Simulation summary

According to GGA-PBEsol, BaSnO$_{3}$ (barium tin oxide) in R-3 (at 20 GPa) has a calculated band gap of 3.16 eV. In the lab, BaSnO3 (perovskite, Pm-3m) at ambient pressure shows a band gap of 3.0 eV (approximate).
At the r²SCAN level, SrMgHg$_{2}$In$_{2}$ in P-3m1 shows a calculated band gap of 0.00 eV.
According to HSE, Hf3MoSe6 in R-3 has a calculated band gap of 0.00 eV.
According to HSE, Ba$_{2}$ScNbO$_{6}$ in Amm2 (-4.5% biaxial strain in the (010) plane) has a calculated band gap of 2.20 eV.
At the HSE level, LiNbFeSn in F-43m (-0.5% biaxial strain in the (001) plane) shows a calculated band gap of 1.21 eV.
According to GGA-PBEsol, MgGa$_{2}$SiAs$_{4}$ in Aem2 has a calculated band gap of 0.21 eV.
According to r²SCAN+rVV10, Sc$_{2}$MgGeO$_{5}$ in P3m1 has a calculated band gap of 2.45 eV.
According to r²SCAN0, beta-tin(II) sulfide (+1% biaxial strain in the (010) plane) has a calculated band gap of 1.70 eV. As measured, unstrained SnS (α, herzenbergite) has a band gap of 1.1 eV (bulk).
According to B1WC, C$_{7}$H$_{5}$As in Pc has a calculated band gap of 3.43 eV.
According to r²SCAN+D3(BJ), Cu2GeSe3 in Cc (remark: doubtful: the gap is so narrow that the bands may be crossed or inverted) has a calculated band gap of 0.07 eV. Experiment gives Cu2GeSe3 (Cc) a band gap of 0.81 eV (300 K, optical absorption edge).
According to r²SCAN, AlB2-type zirconium diboride in P6/mmm (-1% uniaxial strain along [0001]) has a calculated band gap of 0.00 eV.
At the SOGGA11-X level, CsAuS2O8 in P-1 shows a calculated band gap of 5.83 eV.
At the HISS+SOC level, Ga$_{2}$SeTe$_{2}$ in R-3m (on the lattice of Sb2SeTe2) shows a calculated band gap of 0.00 eV. As measured, unstrained Ga2SeTe2 (defect zincblende, vacancies without long-range order, F-43m) has a band gap of 1.27 eV (optical transmission and reflectance).
At the DD-PBE0 level, LaYO$_{3}$ (lanthanum yttrium oxide) in R-3 shows a calculated band gap of 6.22 eV.
At the LDA level, MoPt in Pmma (+0.5% uniaxial strain along [100]) shows a calculated band gap of 0.00 eV.
According to HSE, Li$_{3}$MgPt$_{4}$Zn$_{4}$ in Cm has a calculated band gap of 0.00 eV.
At the HSE level, Ba3ZrTi2O9 in Pmm2 (+3% biaxial strain in the (010) plane) shows a calculated band gap of 3.61 eV.
According to rev-vdW-DF2, 4Hc-TaSe2 in P63mc (+2.25% shear strain between [11-20] and [0001]) has a calculated band gap of 0.00 eV. In experiments on unstrained TaSe2 (2H, P63/mmc), the band gap is 0 eV (a metal, no gap).
According to r²SCAN, MgPb$_{2}$Sn$_{2}$Te$_{5}$ in R3m has a calculated band gap of 0.52 eV.
At the GGA-PBEsol level, 21H-silicon carbide (+2% biaxial strain in the (0001) plane, other dimensions held) shows a calculated band gap of 1.44 eV. Measurements on unstrained SiC (6H, P63mc) find a band gap of 2.9 eV (300 K, indirect).
At the HSE level, Cu$_{4}$Zr$_{2}$Te$_{5}$S in Cm (+4.5% biaxial strain in the (001) plane) shows a calculated band gap of 0.88 eV.
At the LDA level, UAsTe in P4/nmm (+3% biaxial strain in the (001) plane) shows a calculated band gap of 0.00 eV. As measured, unstrained UAsTe (UGeTe type, I4/mmm) has a band gap of 0 eV (metallic, no gap).
At the GW (G₀W₀@r²SCAN) level, Cd2Hg2ZnSe3S2 in Cm (+1% biaxial strain in the (100) plane) shows a calculated band gap of 0.86 eV.
At the r²SCAN level, Ru$_{2}$PdNiSiGe$_{3}$ in P1 (P1 order with 17% unlike pairs) shows a calculated band gap of 0.00 eV.